Simulation summary

| compound | space group | observed | theory | unit-cell edge length a [Å] | cell length b [Å] | lattice parameter c [Å] |
|---|---|---|---|---|---|---|
| orthorhombic NdGaO$_{3}$ | - | a = 3.851 Å (perovskite, pseudocubic one-formula cell, on the paper's own axes) | DFT (LDA) | 5.462 | 7.628 | 5.365 |
| CePt | Cmcm | a = 3.884, b = 10.845, c = 4.516 Å (diffraction, on the paper's own axes) | BLYP | 3.983 | 11.525 | 4.456 |